Calculations on CsCaNdTe3 [Pmmn] with vdW-DF-cx yield a volume per atom of 37 Å³/atom.

With r²SCAN+rVV10, we obtain for O<sub>5</sub>TiTl<sub>2</sub> [Pnma] a volume per atom of 13 Å³/atom.

With LDA, we obtain for O<sub>2</sub>RbTi [R-3m] a volume per atom of 13 Å³/atom.

Calculations on RuOsP [Pnma] with r2SCAN yield a volume per atom of 13 Å³/atom.

In experiments on In2Te5 (C2/c), the volume is 35.19 Å³/atom (diffraction). With HSE06+D3, we obtain for In<sub>2</sub>Te<sub>5</sub> [Cc] a volume per atom of 33 Å³/atom.

With r2SCAN, we obtain for rock-salt BaO [Fm-3m] a volume per atom of 21 Å³/atom.

Calculations on Ag<sub>11</sub>Ge<sub>6</sub>Hg<sub>6</sub>KS<sub>24</sub> [P1] (no spin) with r²SCANh yield a volume per atom of 23 Å³/atom.

With r2SCAN, we obtain for Ra3Cl [P6322] a volume per atom of 58 Å³/atom.